MnCr2TaO8 [Cm] by DFT-r2SCAN → crystallographic density Dx 5.562 g/cm^3, mean nearest-neighbour distance 1.855 angstrom, a 12.21 angstrom, unit cell dimension b 3.798 angstrom, c-axis lattice parameter 6.322 angstrom, β angle of the conventional unit cell 107.6 °
RhRuTi4 [P4/mmm] by DFT-r2SCAN → crystallographic density Dx 7.193 g/cm^3, mean nearest-neighbour distance 2.661 angstrom, a 3.067 angstrom, c-axis lattice parameter 9.704 angstrom, average nearest-neighbor distance at the 14-coordinate Ti site 2.893 angstrom
SnGaFe6 [P-6m2] by DFT-r2SCAN → crystallographic density Dx 8.226 g/cm^3, mean nearest-neighbour distance 2.531 angstrom, a 5.335 angstrom, c-axis lattice parameter 4.287 angstrom, average nearest-neighbor distance at the 12-coordinate Sn site 2.694 angstrom
H4Pb2CuO4Br2 [P4mm] by DFT-r2SCAN → crystallographic density Dx 5.703 g/cm^3, mean nearest-neighbour distance 1.534 angstrom, a 5.941 angstrom, c-axis lattice parameter 5.822 angstrom, average Br-site bond length (first coordination sphere) 2.555 angstrom
C8H8Cl4 [P21/c] by HSE06+D3 → crystallographic density Dx 1.623 g/cm^3, mean nearest-neighbour distance 1.264 angstrom, a 6.547 angstrom, unit cell dimension b 12.04 angstrom, c-axis lattice parameter 8.227 angstrom, β angle of the conventional unit cell 129.1 °
Cr4Zn2CO [P-3m1] by DFT-PBEsol (remark: not the ground state; doubtful) → crystallographic density Dx 7.260 g/cm^3, mean nearest-neighbour distance 2.134 angstrom, a 2.690 angstrom, c-axis lattice parameter 13.39 angstrom, average nearest-neighbor distance at the 6-coordinate O site 2.031 angstrom
ordered ScTe0.75Se0.25 [Fm-3m] by DFT-r2SCAN → crystallographic density Dx 5.441 g/cm^3, mean nearest-neighbour distance 2.846 angstrom, a 11.61 angstrom
AlAu4U [F-43m] by DFT-PBEsol → crystallographic density Dx 15.11 g/cm^3, mean nearest-neighbour distance 2.889 angstrom, a 7.736 angstrom, average nearest-neighbor distance at the 6-coordinate Au site 2.735 angstrom
calcite-type aluminum orthoborate by DFT-r2SCAN → crystallographic density Dx 3.606 g/cm^3, mean nearest-neighbour distance 1.488 angstrom, a 4.465 angstrom, c-axis lattice parameter 13.73 angstrom, average nearest-neighbor distance at the 6-coordinate Al site 1.923 angstrom; vs measured: a = 4.464, c = 13.745 Å (diffraction)
ordered Cd0.5Zn0.5Se [P3m1] by DFT-PBEsol → crystallographic density Dx 5.509 g/cm^3, mean nearest-neighbour distance 2.506 angstrom, a 4.131 angstrom, c-axis lattice parameter 20.54 angstrom, average nearest-neighbor distance at the 4-coordinate Se site 2.545 angstrom
Ta2AuAg [Pmma] by DFT-r2SCAN → crystallographic density Dx 15.70 g/cm^3, mean nearest-neighbour distance 2.789 angstrom, a 4.814 angstrom, unit cell dimension b 4.819 angstrom, c-axis lattice parameter 6.078 angstrom, average nearest-neighbor distance at the 14-coordinate Ta site 3.037 angstrom
PbZnY [P63/mmc] by DFT-r2SCAN → crystallographic density Dx 8.302 g/cm^3, mean nearest-neighbour distance 2.852 angstrom, a 4.528 angstrom, c-axis lattice parameter 16.29 angstrom, average nearest-neighbor distance at the 3-coordinate Pb site 2.764 angstrom